Simulation summary

Compound & Symmetry & Case & Functional & Elastic Debye temperature [K] & expt. \\
\hline
Zr3TiSe8 & Cm & - & MACE-MPA-0 (machine-learned potential) & 227.4 & - \\
La2AsSe & Pmmn & - & PBEsol & 276.2 & - \\
Ti2HgI4 & C2/m & - & PBEsol & 131.1 & - \\
Sr4CaS5 & I4/mmm & - & PBEsol & 353.6 & - \\
Sr2SbI & R-3m & - & PBEsol & 173.8 & - \\
ordered In0.2Al0.8As0.6Sb0.4 & Imm2 & - & PET-OMAD-S (machine-learned potential) & 287.7 & - \\
Al2CO (aluminium monoxycarbide) & P-4m2 & - & r²SCAN & 864.1 & - \\
BeZn3S2Te2 & Amm2 & - & PET-OMat-S+D3(BJ) (machine-learned potential) & 295.7 & - \\
ZrIr2Zn & P4/mmm & - & HSE06 & 325.3 & - \\
ordered Al0.2Sc0.6Ga0.2N & R3m & - & PBEsol & 824.7 & - \\
Cs3Bi3Te2SSe3 & Cm & - & PBEsol & 167.2 & - \\
MgCdHg2S4 & I-42m & - & PBEsol & 197.7 & - \\
V2AlC (vanadium aluminium carbide) & R-3m & - & PET-OMAD-S (machine-learned potential) & 565.0 & V2AlC (P63/mmc): Debye temperature 658 K (polycrystal, calorimetric, low-temperature heat capacity) \\
Ba3Se2Te & P-3m1 & - & N12 & 194.7 & - \\
Ca3AlO4F & I4/mcm & - & PBEsol & 635.8 & - \\
Zn3Se2Te & C222 & - & PBEsol & 272.0 & - \\
ordered Ta0.5Nb1.5Au & Amm2 & - & PBEsol & 260.1 & - \\
Li4H2O2BrCl & Pm & - & PBEsol & 355.3 & - \\
KGaSiSeS3 & P1 & - & HSEsol & 209.7 & - \\
WVN & P3m1 & - & HSE06 & 499.7 & - \\
SrCaAlTaO6 & F-43m & - & MACE-MPA-0 (machine-learned potential) & 554.5 & - \\
LaPd2Cd & R-3m & - & PBEsol & 213.1 & - \\
CdAs2 (cadmium diarsenide) & Pna21 & - & r²SCAN & 227.9 & - \\
alpha-anhydrous cadmium sulfate & Pmn21 & at 2 GPa & r²SCAN & 378.2 & - \\